Within PBEsol, La2Pd2ZnSn (Pc, no. 7) (-2.4% biaxial strain in the (100) plane) is found to have a volume of 22.5 Å³/atom.

ZnZrI6 (R3, no. 146) (+4.5% shear strain between [11-20] and [1-100]) was studied in GLLB-SC, where its calculated smallest direct gap equals 2.482 eV.

Bi2TiFeO6 (Amm2, no. 38) was studied in r2SCAN, where its hole mass (harmonic mean over directions) equals 2.349 m_e and its largest spin moment on one atom equals 3.588 μB.

ordered Hf0.75Ti0.25O2 (P-4m2, no. 115) was studied in PBEsol, where its volume equals 10.6 Å³/atom.

Within PBEsol, Co (Fm-3m) (spins alternating (001) planes) is found to have a volume of 9.8 Å³/atom. Experimentally, Co (Fm-3m) has a volume of 11.13 Å³/atom (diffraction).

Ba2CuCrF8 (Fmmm, no. 69) was studied in PET-OMat-S (machine-learned potential), where its bulk modulus equals 53 GPa.

Within BLYP, ordered Ge0.5Si0.5O2 (Cc, no. 9) (+2% biaxial strain in the (100) plane, other dimensions held) is found to have an electron effective mass of 0.54 m_e.

Within PET-OMat-S (machine-learned potential), Ni2NCl (P3m1, no. 156) is found to have a formation energy of 0.04 eV/atom.

Within PBEsol, Pb2SnCd2Se5 (R3m, no. 160) is found to have a calculated band gap of 0.24 eV.

Cd4Zn4Te7Se (P3m1) was studied in RPBE, where its hole mass (harmonic mean over directions) equals 0.249 m_e.

HfSnO4 (Pmma, no. 51) (-1.5% biaxial strain in the (100) plane) was studied in r2SCAN, where its hole mass (harmonic mean over directions) equals 3.911 m_e, its energy relative to the unstrained cell equals 6.640 meV/atom and its mean in-plane stress, positive in tension equals -3.557 GPa.

Within LDA, ScYO3 (P3m1, no. 156) is found to have a volume of 11.8 Å³/atom.

SbBiCl4I4 (Pmmm, no. 47) (on the lattice of SbNbCl4I4) was studied in PBEsol, where its density of states within about 0.2 eV of the Fermi level equals 0.529 states/eV per atom.

BaPbHf2O6 (P4/mmm, no. 123) (-1.5% biaxial strain in the (001) plane) was studied in MACE-MPA-0 (machine-learned potential), where its lowest optical phonon at the zone centre (negative if imaginary) equals -74.07 cm⁻¹.

WSe3 (P6/mmm) was studied in PET-MAD-S 1.6 (machine-learned potential), where its elastic constant C44 equals 6.49 GPa.

Within PBE, ZrMoN2 (R-3m, no. 166) is found to have a volume of 11.1 Å³/atom.